{"compound": "CdI2-type MgI2", "space_group": "No. 164", "method": "DD-RSH-CAM with spin-orbit coupling", "computed bandgap difference (lowest direct − fundamental, DD-RSH-CAM) [eV]": 0.34}
{"compound": "monoclinic TlPb2O2Br3", "space_group": "No. 12", "method": "DD-r2SCANH with spin-orbit coupling", "bandgap difference (lowest direct − fundamental, DD-r2SCANH) [eV]": 0.23}
{"compound": "RbCoS2", "space_group": "R-3m", "method": "r2SCAN+rVV10", "computed bandgap [eV]": 1.27}
{"compound": "NV⁻ center in 3C-SiC with Sn at a back site under (−2, +2, 0)% strain", "method": "r2SCAN energies of spin-polarised determinants", "singlet–triplet gap (ES − ET) [eV]": 0.14}
{"compound": "rhombohedral PbZnF6", "space_group": "No. 148", "method": "r2SCAN's bands and phonons, by Fröhlich's formula", "Fröhlich coupling constant α of the more strongly coupled carrier (r2SCAN phonons)": 8.8}
{"compound": "hexagonal NaBaSb", "space_group": "No. 189", "method": "DFT (r2SCAN)", "magnetization M [μB/atom]": 0.00}
{"compound": "rhombohedral SrYAsS", "space_group": "No. 160", "method": "G0W0@r2SCAN", "lowest direct QP gap from one-shot GW starting from r2SCAN [eV]": 2.09, "r2SCAN-based G0W0 direct–fundamental gap difference [eV]": 0.62}
{"compound": "cubic HfCu4In", "space_group": "No. 216", "method": "DFT (r2SCAN)", "formation energy from the elements [eV atom⁻¹]": -0.14}
{"compound": "DyCoSi3", "space_group": "P-6m2", "system": "(21-30) surface, no spin", "method": "DFT (r2SCAN)", "surface energy [J/m²]": 1.65}
{"compound": "Si: silicon with 1 B and 2 Zn added, and 1 Si removed, in charge state +1, structure a157de", "method": "PBEsol", "energy relative to the starting structure [eV]": -1.94}
{"compound": "CsCl-type SrTe", "space_group": "Pm-3m", "system": "(111) surface", "method": "HSE06, with the vacuum from r2SCAN+rVV10", "HSE06 ionisation potential (IP) [eV]": 3.65, "E_vac − EC (HSE06) [eV]": 2.59, "lab value": "SrTe (Fm-3m): electron affinity = 2.4 eV (temperature dependence of conductivity and thermionic emission)"}
{"compound": "Ti2Co2Ga10H", "space_group": "I4mm", "system": "no spin", "method": "DFT (r2SCAN)", "computed bandgap [eV]": 0.00}
{"compound": "hexagonal Pt5Sn", "space_group": "No. 189", "system": "(0001) slab", "method": "DFT (r2SCAN)", "surface energy [J/m²]": 1.31}
{"compound": "tetragonal SrIF", "space_group": "No. 129", "method": "DFT (r2SCAN)", "magnetization M [μB/atom]": 0.00}
{"compound": "hexagonal Ga3AlAs4", "space_group": "No. 186", "method": "r2SCAN+rVV10", "formation energy from the elements [eV atom⁻¹]": -0.47}
{"compound": "ErNiGe2", "space_group": "Cmcm", "method": "DFT-PBEsol", "mean atomic volume [Å3/atom]": 16.9, "lab value": "ErNiGe2 (Immm): volume = 17.06 Å³/atom (293 K, diffraction)"}